AlGaO3 (R-3, No. 148) / hybrid DFT (HSE06) / theoretical bandgap: 6.1 eV [experimental value: AlGaO3 (alloy, R-3c): band gap = 6.45 eV (film, XPS energy-loss onset)]
GaPdGe (F-43m, No. 216) / DFT (r2SCAN) / E_form: -0.3 eV atom⁻¹
indium oxide bromide (Pmmn, No. 59) / optB86b-vdW / cell volume per atom: 22 Å³/atom
PbGeF6 (R-3m, No. 166) / r2SCAN+rVV10 / net magnetic moment μ: 0.0 μ_B/atom
MoNbS4 (Pm, No. 6) / rev-vdW-DF2 / E_form: -1.0 eV atom⁻¹
Sb4O5Br2 (P21/c, No. 14) / r2SCAN with independent particles and HSE06's gap / ε_∞ (IPA): 4.84 / Abbe coefficient: 14.7 / difference in optical absorption threshold between polarizations: 0.14 eV / absorption coefficient at 589 nm: 0.00 per μm
Tl2Te2Se (Pnma) / DFT (r2SCAN) / static k value: 37
YSiB3O8 (P21/c), gap: HSE06 / the Bethe-Salpeter equation (on r2SCAN's bands) / E_b^BSE (lowest singlet exciton): 1.477 eV / offset above S_1 of the lowest singlet exciton that is not optically dark: 0.000 meV / singlet–triplet exchange splitting of the lowest exciton: 37.6 meV
GaV3Nb2 (R-3m, No. 166) / DFT (r2SCAN) / E_form: -0.2 eV atom⁻¹
GaFeIr2 (Fm-3m, No. 225) / DFT (r2SCAN) / theoretical bandgap: 0.0 eV
TlAg2Sr (Imma, No. 74) / DFT (r2SCAN) / E_form: -0.2 eV atom⁻¹
LiTiNiIn (F-43m) / hybrid DFT (HSE06) / theoretical bandgap: 0.8 eV